When ordered Al0.5In0.25Ga0.25Se0.5S0.5 (Cm) is calculated with TPSSh, the calculated band gap is 2.22 eV.
When Cu2AgNi (I4/mmm) is calculated with PBEsol, the elastic constant C13 is 150.8 GPa, the elastic constant C33 is 199.8 GPa, the elastic constant C44 is 83.33 GPa, the Poisson's ratio (Hill average) is 0.356, the longitudinal speed of sound in a polycrystal is 4.906 km/s and the transverse speed of sound in a polycrystal is 2.319 km/s.
We ran MS-B86bl on ordered SrHf0.5Zr0.5O3 (I4/m) and found that its volume is 14.1 Å³/atom.
We ran r2SCAN on SnTiS4 (P2221) and found that its lattice constant a is 5.668 Å, its lattice constant b is 10.11 Å and its lattice constant c is 5.646 Å.
When mercury on the aluminum site in AlGa2NP2 (I-4m2) (1/5 substitution) is calculated with PBEsol, the calculated widest gap near the Fermi level is 0.236 eV and the calculated gap between filled and empty levels is 0.000 eV.
We ran PBEsol on the (11-20) surface of Co2AgAl4 (R-3m) (5.6 Å film) and found that its net magnetic moment is 0.25 μB/atom.
We ran B1WC on W substituting for Zr in ZrSiO4 (I41/amd) (1 in 8) and found that its calculated widest gap near the Fermi level is 2.912 eV, its net spin moment of the cell is 2 μB and its largest spin moment on one atom is 1.541 μB. In experiments on undoped ZrSiO4 (I41/amd), the band gap is 7.1 eV (estimate from synchrotron-excited luminescence spectra).
When a neutral oxygen monovacancy in InCa3O (Pm-3m) (35-atom cell, μ_i = μ_i(pure element)) is calculated with r2SCAN+D4, the formation energy is 6.81 eV.